Na3AgCu4O8 (Pmm2); r2SCAN+U; elastic shear modulus 23 GPa; modulus of elasticity in tension 60 GPa
Fe4RuSi5 (P4/mmm); r2SCAN; elastic shear modulus 126 GPa; modulus of elasticity in tension 328 GPa
KBiTi2O6 (P4mm); r2SCAN; elastic shear modulus 41 GPa; modulus of elasticity in tension 102 GPa; vs observed: KBiTi2O6 (alloy, P4mm): Young's modulus 120 GPa (dynamic mechanical analysis)
SnSb2Te4 (P2/m); r2SCAN+rVV10; elastic shear modulus 24 GPa; modulus of elasticity in tension 60 GPa
PdPt3Se4 (P4_2/m); r2SCAN; elastic shear modulus 36 GPa; modulus of elasticity in tension 99 GPa
Cs2AgNiO4 (Amm2); r2SCAN+U; elastic shear modulus 12 GPa; modulus of elasticity in tension 32 GPa
CeInNSe2 (R-3m); r2SCAN; elastic shear modulus 17 GPa; modulus of elasticity in tension 44 GPa
ZrSeS (P3m1); r2SCAN+rVV10; elastic shear modulus 24 GPa; modulus of elasticity in tension 60 GPa